Simulation summary

L12 Ni₃Ga | mBEEF | magnetic moment 0.25 μB/atom; vs expt.: Ni3Ga (Pm-3m): saturation moment per atom 0.122 μB (doped with 1 at.% Fe; printed per Fe atom, magnetization)
rock-salt SrO (Fm-3m) | r²SCAN (remark: without LO-TO splitting) | highest-frequency Γ mode without LO–TO splitting 214 cm⁻¹; vs expt.: highest zone-centre phonon 224 cm⁻¹
Si4C3Ge (Pmm2), +1% biaxial strain in the (001) plane | MS-B86bl (remark: doubtful) | strain energy per atom 2.249 meV atom⁻¹
zirconium vanadium arsenide ZrVAs (I4/mmm) | r²SCAN | enthalpy of formation -0.98 eV atom⁻¹
intermetallic PdIn (R3̄m) | r²SCAN | bulk modulus 134 GPa
GeS₂ (I4̄2d) | GGA-PBEsol | volume 23.4 Å³ per atom; vs expt.: volume 22.88 Å³/atom (diffraction)
intermetallic CaYPd₂ (P4/mmm) | r²SCAN+rVV10 | volume 21.3 Å³ per atom
chalcopyrite Ga₂PAs | GGA-PBEsol | enthalpy of formation -0.36 eV atom⁻¹
CdIn₂GeSbAs₃ (Cm) | r²SCAN | min. Sb–1NN distance 2.629 Å | first-shell Sb bond distance (max.) 2.805 Å
intermetallic Co₃Al₂ (R3̄m) | r²SCAN+rVV10 | enthalpy of formation -0.19 eV atom⁻¹
rubidium lithium calcium telluride RbLiCaTe₂ (I4̄m2) | GGA-PBEsol | bulk modulus 15 GPa
lanthanum manganese silicide LaMn₂Si₂ (I4/mmm) | r²SCAN (remark: doubtful) | volume 17.4 Å³ per atom; vs expt.: volume 18.03 Å³/atom (diffraction)
BClBrI (P2₁/m) | LDA | enthalpy of formation -0.72 eV atom⁻¹
HfNb2TaC4 (Pmm2) | PBEsol+DMFT | calculated band-gap energy 0.00 eV
Cs₃Bi₂Br₉ perovskite, ε_biax = +1.5% in the (0001) plane | rev-vdW-DF2 | volume 39.9 Å³ per atom; vs expt.: unstrained Cs3Bi2Br9 (P-3m1): volume 38.79 Å³/atom (diffraction)
lithium sodium iodide LiNa₃I₄ (I4̄2m) | LDA (remark: doubtful: it includes the strain energy of another functional's geometry) | enthalpy of formation -1.42 eV atom⁻¹
CaAl2Te4 (I422) | GGA-PBEsol | calculated band-gap energy 1.21 eV
intermetallic Co₃PtAl₄ (R3) | PBEsol+DMFT | largest screened d-shell local moment in the paramagnetic phase 0.317 μ_B | largest instantaneous d-shell magnetic moment 1.374 μ_B | effective mass enhancement 1.544
In4AuSb5 (Imm2), on the lattice of In4GaSb5 | GGA-PBEsol (remark: without LO-TO splitting) | highest-frequency Γ mode without LO–TO splitting 170 cm⁻¹
intermetallic Nb₃MoRu₂ (Cmmm), ε_biax = +1.5% in the (001) plane | PET-MAD-S 1.6 (machine-learned potential) (remark: without LO-TO splitting) | highest-frequency Γ mode without LO–TO splitting 220 cm⁻¹
Zr2GaN (R-3m) | PET-OMat-S (machine-learned potential) | enthalpy of formation -1.16 eV atom⁻¹
In4PSb3 (P3m1) | GGA-PBEsol | bulk modulus 46 GPa
SiGe₉ (I4̄m2), +0.8% axial strain in the [110] direction | HSE | softest optical mode frequency at q = 0 (negative if unstable) 67.41 cm⁻¹
L12 Fe₃Ga, ε_biax = +2% in the (001) plane | HSE | magnetic moment 2.13 μB/atom
scandium tantalum oxide ScTaO₄ (I4₁md) | r²SCAN | volume 11.9 Å³ per atom
potassium gallium tin sulfide KGaSnS₄ (I4̄) | MACE-MPA-0 (machine-learned potential) | softest optical mode frequency at q = 0 (negative if unstable) 67.61 cm⁻¹
LaMn₂AlGaB (P4mm) | GGA-PBEsol (remark: without LO-TO splitting) | highest-frequency Γ mode without LO–TO splitting 659 cm⁻¹
Sb₃As (R3̄m) | HSE | calculated band-gap energy 0.00 eV
CaGe₃S₄ (Pm), ε_biax = +2.4% in the (010) plane | r²SCAN+rVV10 | strain energy per atom 5.455 meV atom⁻¹ | mean in-plane stress (negative in compression) 1.682 GPa
β-Si₃N₄, +1% axial strain in the [0001] direction | r²SCAN (remark: without LO-TO splitting) | highest-frequency Γ mode without LO–TO splitting 1060 cm⁻¹; vs expt.: unstrained Si3N4 (P63/m): highest zone-centre phonon 1047 cm⁻¹ (Raman)
Sc2Al3N5 (Imm2) | GGA-PBEsol | bulk modulus 168 GPa
CaGe (Cmcm) | GGA-PBEsol (remark: without LO-TO splitting) | highest-frequency Γ mode without LO–TO splitting 224 cm⁻¹